DFT results

As measured, AlAsO4 (P3121) has a volume of 13.66 Å³/atom (diffraction). SevenNet-l3i5+D3(BJ) (machine-learned potential) predicts that aluminum arsenate [P3121, no. 152] has a cell volume per atom of 14 A^3/atom.
PET-OMat-S (machine-learned potential) gives YAsGa4Al2N8 [I-4m2, no. 119] a cell volume per atom of 13 A^3/atom.
SevenNet-0 (machine-learned potential) predicts that AlGa2As3 [Imm2, no. 44] has a cell volume per atom of 24 A^3/atom.
Experiment gives MnNi3 (Pm-3m) a volume of 11.60 Å³/atom (diffraction). DFT (PBEsol) gives L12 MnNi3 [Pm-3m] a cell volume per atom of 11 A^3/atom.
PET-OMat-S (machine-learned potential) gives CdGeNBi [P3m1, no. 156] a cell volume per atom of 24 A^3/atom.
When Ni2P (P-62m) is measured, the volume is 11.17 Å³/atom (diffraction). DFT (PBE) predicts that dinickel phosphide [P-62m, no. 189] has a cell volume per atom of 11 A^3/atom.
DFT (PBE) predicts that Ni3PtSi4 [R3, no. 146] (-3% biaxial strain in the (0001) plane) has a cell volume per atom of 12 A^3/atom.
DFT-LDA gives Sn2SeTe [Amm2, no. 38] (+3% biaxial strain in the (001) plane) a cell volume per atom of 29 A^3/atom.
DFT (r2SCAN) predicts that Ga2LuLaO6 [I-42m, no. 121] has a cell volume per atom of 11 A^3/atom.
EAM (force field) predicts that PtNi [R-3m, no. 166] has a cell volume per atom of 13 A^3/atom.
SevenNet-l3i5+D3(BJ) (machine-learned potential) predicts that Ga3B3N5As [Cm] (+1.6% uniaxial strain along [100]) has a cell volume per atom of 11 A^3/atom.
PET-OMat-S (machine-learned potential) predicts that WAl4 [Cm] (-1% biaxial strain in the (010) plane) has a cell volume per atom of 16 A^3/atom.
In the lab, MnSe (P63mc) shows a volume of 24.70 Å³/atom (diffraction). DFT (PBE) gives MnSe [P63/mmc] a cell volume per atom of 19 A^3/atom.
GFN1-xTB (tight binding) gives Al5P2As3 [R3m, no. 160] a cell volume per atom of 21 A^3/atom.
DFT (PBE) predicts that WMo [Cmmm] (-0.8% uniaxial strain along [001]) has a cell volume per atom of 16 A^3/atom.
DFT (PBEsol) gives α-W2C [P-3m1] a cell volume per atom of 12 A^3/atom.
In the lab, SnO2 (P42/mnm) shows a volume of 11.92 Å³/atom (diffraction). DFT (PBEsol) predicts that tin dioxide [P42/nmc, no. 137] has a cell volume per atom of 11 A^3/atom.
PET-OMat-S+D3(BJ) (machine-learned potential) predicts that HfAl2PbO6 [P4/mmm, no. 123] (at 6 GPa) has a cell volume per atom of 10 A^3/atom.
PET-OMat-S (machine-learned potential) gives Zr3Hf5Si8 [Pmm2] (at 2 GPa) a cell volume per atom of 18 A^3/atom.
DFT (PBE) gives CdZnSeS [Pmm2] (-2% biaxial strain in the (001) plane) a cell volume per atom of 24 A^3/atom.
DFT (r2SCAN) predicts that CSiO4 [F-43m, no. 216] has a cell volume per atom of 13 A^3/atom.
DFT (r2SCAN) gives 2H-SiGe a cell volume per atom of 21 A^3/atom.
DFT (PBEsol) predicts that Al7Ir [C2/m, no. 12] (at 3 GPa) has a cell volume per atom of 15 A^3/atom.
PET-OMAD-S+D3(BJ) (machine-learned potential) gives AlBaSiH [P3m1, no. 156] (+1% biaxial strain in the (10-10) plane) a cell volume per atom of 20 A^3/atom.